First-principles data

Calculations on FeRh4Si2 (R-3m) with vdW-DF-C09 yield a calculated Eg of 0.0 eV.
With HSE, we obtain for the MgCuP(001) surface (P4/nmm, #129) (film thickness 18.3 Å) a calculated Eg of 0.8 eV.
Calculations on the ScHfRuCo(110) surface (P4mm, #99) (film thickness 8.9 Å) with HSE yield a calculated Eg of 0.0 eV.
Calculations on the Ca5As4P4(010) surface (C2/m, #12) (film thickness 18.1 Å) with HISS yield a calculated Eg of 2.1 eV.
Calculations on a two-dimensional crystal of ordered PtS0.5Se0.75Te0.75 (Cm, #8) (N = 2 layers) with LDA yield a calculated Eg of 0.0 eV.
With HSE, we obtain for Cd2ZnSe3 (P31m, #157) a calculated Eg of 1.7 eV. Experimentally, Cd2ZnSe3 (alloy, P63mc) has a band gap of 1.99 eV (295 K, photoluminescence).
With r²SCAN+SOC, we obtain for the Y3Au5(10-10) surface (P-62m, #189) (film thickness 12.6 Å) a calculated Eg of 0.0 eV.
Calculations on ordered KPbAs0.5Sb0.5 (P3m1, #156) with HISS yield a calculated Eg of 0.6 eV.
Calculations on a film, in (101) orientation, of Ta4FeRh (ca. 8 Å thick) with LDA yield a calculated Eg of 0.0 eV.
Calculations on Sc8MnFeCu6 (Fmmm) with N12 yield a calculated Eg of 0.0 eV.
With r²SCAN, we obtain for Ba2InO3Br (P4/nmm, #129) a calculated Eg of 2.5 eV.
With SOGGA11, we obtain for PdCuO2 (R-3m, #166) a calculated Eg of 0.0 eV.
With GGA-PBEsol, we obtain for the (11-20) surface of IrCo3Ni2 (P3m1) (5.1 Å film) a calculated Eg of 0.0 eV.
Calculations on SnZrBr6 (R-3, #148) with rMS-RPBEl yield a calculated Eg of 1.9 eV.
With HSE, we obtain for the NbPd8(100) surface (I4/mmm, #139) (film thickness 8.2 Å) a calculated Eg of 0.0 eV.
With r²SCAN, we obtain for the Pd3Ni7(110) surface (C2/m, #12) (film thickness 10.4 Å) a calculated Eg of 0.0 eV.
Calculations on the Au2PdSn(100) surface (I-4m2, #119) (film thickness 6.1 Å) with r²SCAN yield a calculated Eg of 0.0 eV.
With HSE, we obtain for the Hf2Zr3Rh3(100) surface (Immm, #71) (film thickness 6.8 Å) a calculated Eg of 0.0 eV.
With HISS, we obtain for BaAgSF (P4/nmm) a calculated Eg of 3.0 eV.
With LDA, we obtain for the ScMnGe(001) surface (P4/nmm, #129) (film thickness 20.2 Å) a calculated Eg of 0.0 eV.
With HISS+SOC, we obtain for the (010) surface of Cd4ZnS4Se (Imm2) (8.1 Å film) a calculated Eg of 2.9 eV.
With GAM, we obtain for In6GaBi (P4/mmm, #123) a calculated Eg of 0.0 eV.
Calculations on the Zr2PdAl(110) surface (P4/mmm, #123) (film thickness 6.4 Å) with LDA yield a calculated Eg of 0.0 eV.
Calculations on the AgMnO2(100) surface (C2/m, #12) (film thickness 10.7 Å) with GGA-PBEsol (remark: not the ground state; doubtful: the gap is so narrow that the bands may be crossed or inverted) yield a calculated Eg of 0.1 eV. As measured, bulk AgMnO2 (C2/m) has a band gap of 1.43 eV (powder, indirect optical transition).